NaSi3BO8 in P-1; vdW-DF2; bulk modulus B 77 GPa [lab value: bulk modulus 69.8 GPa (triclinic feldspar, B ordered in T1o, single crystal, 300 K, high-pressure single-crystal X-ray diffraction)]
dwornikite (NiSO₄·H₂O); PBE; bulk modulus B 61 GPa [lab value: bulk modulus 60 GPa (monoclinic kieserite type (alpha), high-pressure crystallography)]
scheelite-type calcium molybdate in I4₁/a; PBE; cell volume per atom 13 Å3/atom [lab value: volume 12.98 Å³/atom (diffraction)]
Sr(N3)2 in Fddd; HSEsol; calculated Eg (direct) 4.98 eV
cubic sodium tungstate; AM05; cell parameter a 9.194 Å [lab value: a = 9.13 Å (spinel, 298 K)]
trirutile cobalt antimonate; PBE; heat of formation -1.2 eV atom⁻¹
α-BeH2 in Ibam; PBE0; cell parameter a 4.115 Å; unit-cell edge length b 8.924 Å; lattice parameter c 7.618 Å [lab value: a = 4.16, b = 9.082, c = 7.707 Å (diffraction, on the paper's own axes)]
vacancy-ordered double perovskite cesium tellurium bromide in Fm3̄m, lattice parameters and atomic positions from r2SCAN+rVV10; PBE0; calculated energy gap 3.1 eV [lab value: optical gap 2.68 eV (powder, UV-visible absorption)]
EuAuSb in P63/mmc; PBE; heat of formation -0.9 eV atom⁻¹
L21 Pd₂HfGa; revPBE; cell parameter a 6.468 Å
β-Na2S2 in P63/mmc; MS2; heat of formation -1.0 eV atom⁻¹ [lab value: formation enthalpy -398 kJ/mol (powder, 298.15 K, experimental value quoted from the National Bureau of Standards tables)]
LiI (lithium iodide) in Fm3̄m; HSE06; calculated energy gap 5.3 eV [lab value: band gap 6.4 eV]
calomel (mercurous chloride); r²SCAN+rVV10, harmonic; frequency of the highest optical mode at Γ with LO–TO splitting 276 1/cm
galenobismutite (PbBi₂S₄); B3LYP (remark: it relaxed far from the starting structure); cell volume per atom 29 Å3/atom [lab value: volume 24.86 Å³/atom (diffraction)]
cadmium thiogallate (CdGa₂S₄); revPBE; cell volume per atom 24 Å3/atom [lab value: volume 22.37 Å³/atom (diffraction)]
double perovskite lanthanum magnesium titanate; rVV10; calculated energy gap 3.1 eV